DFT results

[LDA] Sr3FeCu2O6 [C2/m]: D(E) averaged from about 0.4 eV below to about 0.4 eV above EF = 0.232 states/eV per atom, electron spin polarization in an energy window around EF = -42.26 %, highest spin moment of any atom = 2.564 μB
[GGA-PBEsol] SrO [P63/mmc]: G_VRH = 48.57 GPa, Young's modulus (Voigt–Reuss–Hill average) = 123.5 GPa, elastic tensor component C11 = 154.7 GPa, elastic tensor component C12 = 68.47 GPa, elastic tensor component C13 = 33.82 GPa [observed: SrO (Fm-3m): Young's modulus 142.3 GPa (300 K, Hill average of single-crystal elastic constants); SrO (rock salt, Fm-3m): shear modulus 58.69 GPa (single crystal, 298 K, Hill average from single-crystal constants, ultrasonic pulse)]
[PET-OMat-S (machine-learned potential)] BaMgZrSe4 [P4/nbm] (remark: without LO-TO splitting): highest optical phonon frequency at Γ = 323 cm⁻¹
[GGA-PBEsol] SnCdS2 [R-3m], on the lattice of SnHgS2: D(E) averaged from about 0.2 eV below to about 0.2 eV above EF = 0.199 states/eV per atom, average Fermi velocity = 5.335 10⁵ m/s
[HSE06] Na2LaTlI6 [R3], 1 GPa: computed band gap Eg = 3.8 eV
[SevenNet-0 (machine-learned potential)] Ti4NiAg [Cmmm], using the Ti4PdAg cell parameters (remark: without LO-TO splitting): highest optical phonon frequency at Γ = 236 cm⁻¹
[GGA-PBEsol] Ti2Ag [I4/mmm], uniaxial [100] strain of -2% (remark: without LO-TO splitting): highest optical phonon frequency at Γ = 293 cm⁻¹
[PBEsol+D3(BJ)] AgF [P63/mmc] (remark: doubtful: it relaxed to a cell whose proportions differ from the given one's by over 8%): volume per atom = 13 A^3/atom [observed: AgF (Fm-3m): volume 14.89 Å³/atom (diffraction)]
[r²SCAN+D3(BJ)] RbSc2Cl7 [Cmmm]: static dielectric constant = 12
[LDA] Co2AlGe2 [P-3m1], +1% biaxial strain in the (0001) plane: volume per atom = 13 A^3/atom
[GGA-PBEsol] CuAl5 [P2/m]: D(E) averaged from about 0.2 eV below to about 0.2 eV above EF = 0.374 states/eV per atom, G_VRH = 30.81 GPa, Young's modulus (Voigt–Reuss–Hill average) = 83.13 GPa, Poisson's ratio (Voigt–Reuss–Hill average) = 0.349, longitudinal acoustic velocity (polycrystalline average) = 6.079 km s⁻¹, S-wave velocity of the polycrystalline material = 2.927 km s⁻¹
[TM] CaZn2Ga3 [P6/mmm]: formation energy = -0.2 eV/atom
[MS2] HfCo2In [Fm-3m]: D(E) averaged from about 0.2 eV below to about 0.2 eV above EF = 0.556 states/eV per atom, average Fermi velocity = 3.347 10⁵ m/s, electron spin polarization in an energy window around EF = 6.76 %, highest spin moment of any atom = 0.812 μB
[GGA-PBEsol] In3Ga2Al2Sb7 [R3m] (remark: without LO-TO splitting): highest optical phonon frequency at Γ = 316 cm⁻¹
[r²SCAN] BaSrCa2O2Te2 [P3m1], +3.6% (0001) biaxial strain: energy relative to the unstrained structure = 11.77 meV per atom, mean in-plane normal stress in the tension-positive convention = 1.667 GPa
[PBEsol+DMFT] Ti4CN2 [I4/mmm], on the lattice of Hf4CN2: largest long-lived d-shell local moment in the paramagnetic state = 0.206 μB, maximum equal-time d-shell moment = 1.569 μB, quasiparticle mass renormalization = 1.261
[GGA-PBEsol] Zr5TaIr2 [P-4m2] (remark: without LO-TO splitting): highest optical phonon frequency at Γ = 265 cm⁻¹
[GGA-PBEsol] MgRuGa [Pmmm], +0.8% (100) biaxial strain: lowest q = 0 optical phonon frequency ν_opt (minus sign if imaginary) = 141.2 cm⁻¹
[GGA-PBEsol] K2Cd2SnTe4 [C2/m]: volume per atom = 34 A^3/atom
[GGA-PBEsol] RbAsF4 [C2]: static dielectric constant = 7
[GGA-PBEsol] IrPtNi2Si2 [P4mm] (remark: without LO-TO splitting): highest optical phonon frequency at Γ = 454 cm⁻¹
[HSE06] K2BaSnI6 [R3]: lowest q = 0 optical phonon frequency ν_opt (minus sign if imaginary) = 29.22 cm⁻¹
[WC] ScVB4 [P6/mmm] (remark: doubtful: it includes the strain energy of another functional's geometry): formation energy = -0.9 eV/atom
[r²SCAN+rVV10] HfMo3SSe5Te2 [Pm]: crystal density = 7.119 g/cc, mean distance to the closest neighbouring atom = 2.554 Å, lattice constant a = 5.968 Å, length of lattice vector b = 3.427 Å, c-axis lattice parameter = 13.10 Å, interaxial angle β in the conventional cell = 90.31 degrees
[r²SCAN] SrO2 [Cmcm], uniaxial [100] strain of -3%: volume per atom = 17 A^3/atom [observed: unstrained SrO2 (I4/mmm): volume 13.76 Å³/atom (diffraction)]
[r²SCAN+rVV10] RbLiI2O6 [Pm]: electron effective mass m* = 0.57 m_0
[r²SCAN+D3(BJ)] ordered Hf0.5Ti0.5Se2 [P2/m], 1 GPa: volume per atom = 23 A^3/atom
[TASK] Mg2SiO4 [Imma]: computed Eg (direct) = 6.672 eV [observed: Mg2SiO4 (forsterite, Pnma): band gap 8.4 eV (single crystal)]
[PBEsol+DMFT] dhcp Pd: largest long-lived d-shell local moment in the paramagnetic state = 0.141 μB, maximum equal-time d-shell moment = 0.741 μB, quasiparticle mass renormalization = 1.301
[r²SCAN] Sc4AuAg3 [P4/mmm]: formation energy = -0.4 eV/atom
[r²SCAN] Sr2ZrAlO6 [Fm-3m]: formation energy = -3.3 eV/atom
[GGA-PBEsol] WPd3Cu2 [P4/mmm]: intrinsic resistivity at 300 K = 13 micro-ohm cm